Calculated properties

When a neutral Ge vacancy (site 2 of 2) in Ge4HfSnO8 in P2/m (42-atom cell) is calculated with r²SCAN (remark: doubtful: the result may have an error that comes from the set-up or the analysis), the highest spin moment of any atom is 0.144 Bohr magnetons.

When Bi12O6GeS11 in Cmm2 is calculated with rVV10, the highest spin moment of any atom is 0.616 Bohr magnetons.

We ran r²SCAN on FePO4 in P-1 and found that its highest spin moment of any atom is 3.971 Bohr magnetons. Measurements on FePO4 (Pnma) find an ordered moment of 4.15 μB (for Fe, at 2 K, by neutron diffraction, on a powder).

We ran HSE12s on Ca2MnBr6 in C2/m, #12 and found that its highest spin moment of any atom is 4.718 Bohr magnetons.

We ran TM on a neutral In-site vacancy (site 7 of 7) in In7P2Sb5 in Cm, #8 (42-atom cell) and found that its highest spin moment of any atom is 0.289 Bohr magnetons.

We ran r²SCAN on a neutral S-site vacancy (site 3 of 3) in HgZn3S3Te in R3m, #160 (32-atom cell) and found that its highest spin moment of any atom is 0.000 Bohr magnetons.

When NiPbF6 in R-3, #148 is calculated with DFT-LDA, the highest spin moment of any atom is 1.642 Bohr magnetons.

When the (0 1 0) surface plane of CuMnBiSe3 in P2_1/m, #11 (7.8 Å film) is calculated with r2SCAN+rVV10 (remark: not the ground state), the highest spin moment of any atom is 4.414 Bohr magnetons.

When YNiF5 in C2/c, #15 is calculated with r2SCAN+rVV10 (remark: not the ground state), the highest spin moment of any atom is 1.764 Bohr magnetons.

We ran N12 on stannite-type CuMn2InSe4 in I-42m, #121 and found that its highest spin moment of any atom is 4.005 Bohr magnetons.

When the (0 0 1) surface plane of VTaO4 in P2_1/c, #14 (7.5 Å film) is calculated with r2SCAN+D3(BJ), the highest spin moment of any atom is 1.658 Bohr magnetons.

When wurtzite-stannite Cu2MnGeS4 is calculated with r2SCAN+rVV10, the highest spin moment of any atom is 4.286 Bohr magnetons. In the lab, Cu2MnGeS4 (Pmn21) shows an ordered moment of 4.3 μB (for Mn, neutron diffraction).

We ran rVV10 on a free-standing 2D crystal of TiVPtSe6 in Cm, #8 (1 layer) and found that its highest spin moment of any atom is 1.078 Bohr magnetons.

We ran PBEsol+U on the (1 0 0) surface plane of U3O8 in Cmmm, #65 (3.5 Å film) and found that its highest spin moment of any atom is 0.847 Bohr magnetons.

We ran HSE on a Ga substitutional on Pt (next to 8 Ni and 4 Pt) in Co2Pt5Ni5 in C2/m, #12 (1 in 15) and found that its highest spin moment of any atom is 2.398 Bohr magnetons.

We ran HSEsol on the (001) surface of CoAgCu in C2/m (13.5 Å film) (remark: doubtful: the cells may be in different spin or electronic states, so their differences needn't come from the stated change) and found that its highest spin moment of any atom is 2.026 Bohr magnetons.

When the (10-10) surface plane of Rb2LiTiCl6 in P-3m1, #164 (18.1 Å film) is calculated with HSE12s, the highest spin moment of any atom is 0.875 Bohr magnetons.

We ran HISS on SrLaNiO4 in I4mm and found that its highest spin moment of any atom is 1.263 Bohr magnetons.

We ran GGA-PBEsol on Ce4Cu4O4Te3S in I4mm, #107 and found that its highest spin moment of any atom is 0.902 Bohr magnetons and its excess enthalpy over a mechanical mixture of P4/nmm CeCuOTe and P4/nmm CeCuOS is 8.537 meV per atom.

When MnB2TiO6 in R-3, #148 is calculated with BEEF-vdW, the highest spin moment of any atom is 4.484 Bohr magnetons.

We ran sX-LDA on Cs4RhO4 in I4/m, #87 (remark: not the ground state) and found that its highest spin moment of any atom is 1.825 Bohr magnetons.

When GdSbO4 in P2/c, #13 is calculated with HISS, the highest spin moment of any atom is 6.924 Bohr magnetons.

We ran PBEsol+SOC on GdP5 in P21/m and found that its highest spin moment of any atom is 6.750 Bohr magnetons and its maximum absolute m_orb over all atomic sites is 0.035 Bohr magnetons.

When Tl2CrFCl3 in Immm is calculated with HISS, the highest spin moment of any atom is 3.321 Bohr magnetons.